When Ru2CoPt4Cu (P4/mmm) ((001)-plane biaxial strain: -1.5%) is calculated with PBEsol+DMFT, the largest lasting moment of a d shell in the paramagnet is 1.241 μB, the largest instantaneous moment of a d shell is 1.796 μB and the mass enhancement of the quasiparticles is 1.962.

When SrLaGa8 (C2/m) (+0.5% biaxial strain in the (001) plane) is calculated with r²SCAN, the volume is 20.8 Å³ per atom.

We ran HSE03 on Cu2MnGeS4 (I-42m) and found that its theoretical band gap is 1.62 eV. Experiment gives Cu2MnGeS4 (Pmn21) a band gap of 2.21 eV.

We ran PBEsol on ZrNbSi2P2 (P4mm) and found that its energy of formation is -0.84 eV per atom.

We ran SCAN+rVV10 on NaTiS2 (P-3m1) and found that its volume is 17.8 Å³ per atom. In experiments on NaTiS2 (R-3m), the volume is 17.87 Å³/atom (diffraction).

We ran rSCAN on Pb4Ge3Sn (Amm2) (at 1 GPa) and found that its density of states within about 0.2 eV of the Fermi level is 0.179 states/eV per atom.

When Nb2MnIr2NiAl2 (P-4m2) is calculated with PET-OMat-S (machine-learned potential), the elastic constant C44 is 78.92 GPa, the Poisson's ratio (Hill average) is 0.386, the longitudinal speed of sound in a polycrystal is 5.083 km/s, the transverse speed of sound in a polycrystal is 2.189 km/s and the elastic Debye temperature is 301.9 K.

We ran PBEsol+DMFT on V2GaS4 (I4_1/amd) (+2% [110] uniaxial strain) and found that its theoretical band gap is 0.00 eV.

We ran r2SCAN+D3(BJ) on ordered VSe1.75S0.25 (P3m1) (FM) and found that its lattice constant a is 6.793 Å, its lattice constant c is 5.961 Å, its density is 5.497 g/cm³ and its mean distance to the nearest neighbour is 2.410 Å.

We ran r2SCAN+D3(BJ) on TiVPtS6 (Cm) ((010)-plane biaxial strain: -3%) and found that its largest spin moment on one atom is 1.175 μB, its energy relative to the unstrained cell is 12.20 meV/atom and its mean in-plane stress, positive in tension is -3.593 GPa.

We ran HSE06 on LiLa2AgO2Se2 (P-4m2) and found that its volume is 19.5 Å³ per atom.

We ran MS2 on Mg2Zn2SSe3 (P-42_1m) (remark: doubtful: it includes the strain energy of another functional's geometry) and found that its energy of formation is -1.04 eV per atom.

We ran r²SCAN on AgCu3S2 (R-3m) and found that its volume is 15.9 Å³ per atom.

When alpha-Al4SiC4 is calculated with r2SCANh, the theoretical smallest direct gap is 2.760 eV. Measurements on it find a smallest direct gap of 3.2 eV (hexagonal wurtzite-type Al4SiC4, phase modulated spectroscopic ellipsometry).

We ran PBEsol+DMFT on RuC4O4 (Ibam) and found that its largest lasting moment of a d shell in the paramagnet is 0.009 μB and its largest instantaneous moment of a d shell is 1.409 μB.

We ran HISS on CH6BF4N3 (R3m) (remark: doubtful) and found that its hole mass (harmonic mean over directions) is 3.980 m_e.

When MgHf3Ir2NiIn2 (Amm2) is calculated with SevenNet-0 (machine-learned potential) (remark: doubtful: it relaxed to a cell whose proportions differ from the given one's by over 8%), the bulk modulus is 112 GPa.

We ran PBEsol on InGa2NAsP (Pm) (Pm-type order, 56% pairs of dissimilar atoms) and found that its energy relative to the Pm order with 67% unlike pairs is -0.933 meV/atom.

When Zr2Pt3SSe9 (Cm) is calculated with r2SCAN+D3(BJ), the volume is 22.6 Å³ per atom.

When La4OsRhFe2Si8 (Cm) is calculated with r²SCAN, the shortest distance from Rh to its first shell of neighbours is 2.325 Å and the longest distance from Rh to its first shell of neighbours is 2.383 Å.

When Mn2Ni3AlS8 (R-3m) is calculated with HISS, the theoretical band gap is 0.00 eV.

When ordered Hf0.625Zr0.375N (P2/m) ((001)-plane biaxial strain: -2.25%) is calculated with MACE-MPA-0 (machine-learned potential), the energy relative to the unstrained cell is 16.23 meV/atom and the mean in-plane stress, positive in tension is -9.983 GPa.

When CmSe2 (P4/nmm) is calculated with PBEsol+SOC, the net moment is 2.19 μB per atom.

We ran r2SCAN-L on InSb (Cmcm) and found that its theoretical band gap is 0.00 eV. Experimentally, InSb (sphalerite, F-43m) has a band gap of 0.18 eV (at Γ).

We ran B1WC on Ag2SbScSe4 (Ama2) and found that its theoretical band gap is 0.85 eV.

We ran PET-OMat-S (machine-learned potential) on Pd2Ni2GeTi (P4mm) and found that its energy of formation is -0.37 eV per atom.

We ran HSE03 on Pd3In (Pm-3m) and found that its theoretical band gap is 0.00 eV.

We ran PBEsol on HfCo2Al (P4/mmm) and found that its volume is 13.2 Å³ per atom.

When MgAu2In (Fm-3m) is calculated with TM, the theoretical band gap is 0.00 eV.

We ran r²SCAN on YSc2In2N5 (R3m) (+1.5% axial strain along [0001] at fixed cross-section) and found that its mean electron mass is 0.41 electron masses.

When PtZn8 (I4/mmm) (lattice parameters set to PtPd8 values) is calculated with r²SCAN, the density of states within about 0.2 eV of the Fermi level is 0.282 states/eV per atom.

When R-Nb2O5 (+1.2% [001] uniaxial strain) is calculated with HSE06, the mean electron mass is 0.69 electron masses. As measured, Nb2O5 (α) has an electron mass of 4 m_e (oxygen-deficient, n-type, Seebeck effect).